Computed values

Calculations on YScN2 [P4/mmm] with r2SCAN yield a formation energy of -1.99 eV atom⁻¹.

Calculations on BaMn₂Sb₂ [I4/mmm] (under uniaxial strain of +2.4% in the [110] direction, other dimensions fixed) with MACE-MPA-0 (machine-learned potential) (remark: not the ground state) yield a strain energy of 2.676 meV/atom and a σ (uniaxial, tension positive) of 1.311 GPa.

With PBE, we obtain for AuAg3 [R-3m] a formation energy of -0.02 eV atom⁻¹.

Calculations on BaGaGeH [P3m1] with PET-OMat-S (machine-learned potential) (remark: without LO-TO splitting) yield a highest optical phonon frequency at Γ of 1137 cm-1.

With LDA, we obtain for ScCu₂InO₄ [C2/m] (-2% equibiaxial strain in (001)) a cell volume per atom of 12.6 Å^3/atom.

With PET-OMat-S (machine-learned potential), we obtain for Sc₃AlN₄ [C2/m] a cell volume per atom of 10.8 Å^3/atom.

With r2SCAN, we obtain for PdSe [Fm-3m] a theoretical density of 8.489 g cm⁻³, an average distance from each atom to its closest neighbor of 2.627 Å, an a-axis lattice constant of 5.254 Å and a minimum nearest-neighbour distance for Pd of 2.627 Å. In the lab, PdSe (P42/m) shows a density of 7.8 g/cm³.

Calculations on WC-type VN [P-6m2] with MACE-MPA-0 (machine-learned potential) yield a cell volume per atom of 8.8 Å^3/atom. In experiments on VN (Fm-3m), the volume is 8.79 Å³/atom (diffraction).